Calculated properties

Within SevenNet-0 (machine-learned potential), Tl$_{2}$SiSe$_{3}$ (P$\bar{1}$) (-0.8% biaxial strain in the (001) plane) is found to have a volume of 33 Å^3/atom.
Within PET-OMAD-S (machine-learned potential), AgAlSiS$_{4}$ (I$\bar{4}$) is found to have a volume of 21 Å^3/atom.
Within HSE06, BaSrZnMoO$_{6}$ (F$\bar{4}$3m) is found to have a volume of 13 Å^3/atom.
Within optPBE-vdW, zinc-blende BeS (F-43m) is found to have a volume of 15 Å^3/atom.
Mg$_{2}$ZnO$_{3}$ (C2/m) was studied in r2SCAN, where its volume equals 9 Å^3/atom.
SrPbFeNbO$_{6}$ (F$\bar{4}$3m) was studied in r2SCAN (remark: not the ground state), where its volume equals 13 Å^3/atom.
InB$_{3}$Sb$_{2}$As$_{2}$ (Cm) was studied in r2SCAN, where its volume equals 19 Å^3/atom.
Within LDA, PbGeSi$_{4}$ (P3m1) is found to have a volume of 23 Å^3/atom.
Zr$_{2}$SnS$_{6}$ (C2/m) was studied in rVV10, where its volume equals 23 Å^3/atom.
Within r2SCAN, AlLaAgIn (F-43m) is found to have a volume of 24 Å^3/atom.
Within r2SCAN, SnSi$_{4}$Ge (Cm) is found to have a volume of 23 Å^3/atom.
Within HISS, Pt$_{7}$Zn (Fm$\bar{3}$m) is found to have a volume of 15 Å^3/atom.
MgIn$_{2}$GeN$_{4}$ (Pm) was studied in PBEsol, where its volume equals 14 Å^3/atom.
PbSi$_{2}$CGe$_{2}$ (P3m1) (+3% biaxial strain in the (11-20) plane) was studied in PBEsol+D3(BJ), where its volume equals 21 Å^3/atom.
PbCdSn$_{2}$Se$_{4}$ (P2/m) was studied in HSE06, where its volume equals 27 Å^3/atom.
Hf$_{2}$CoSn$_{3}$ (Cmmm) was studied in SevenNet-0 (machine-learned potential), where its volume equals 23 Å^3/atom.
Within r2SCAN+SOC, CaBiSe$_{3}$ (C2/m) is found to have a volume of 31 Å^3/atom.
Within LDA, cubic inverse perovskite Ca$_{3}$GeO is found to have a volume of 20 Å^3/atom. Experimentally, Ca3GeO (Pm-3m) has a volume of 21.14 Å³/atom (diffraction).
Ta$_{6}$CuSn (Pm$\bar{3}$) was studied in PBEsol, where its volume equals 17 Å^3/atom.
Within GFN1-xTB (tight binding), Pb$_{4}$CdTe$_{5}$ (I4/m) is found to have a volume of 30 Å^3/atom.
Within GFN1-xTB (tight binding), CSi$_{5}$ (P3m1) is found to have a volume of 18 Å^3/atom.
Within LDA, MgW$_{4}$AlC$_{2}$ (P$\bar{6}$m2) is found to have a volume of 13 Å^3/atom.
Within LDA, LaRuGe3 (I4mm) is found to have a volume of 19 Å^3/atom.
MgAl$_{2}$Se$_{4}$ (R$\bar{3}$m) was studied in PET-OMat-S+D3(BJ) (machine-learned potential), where its volume equals 24 Å^3/atom.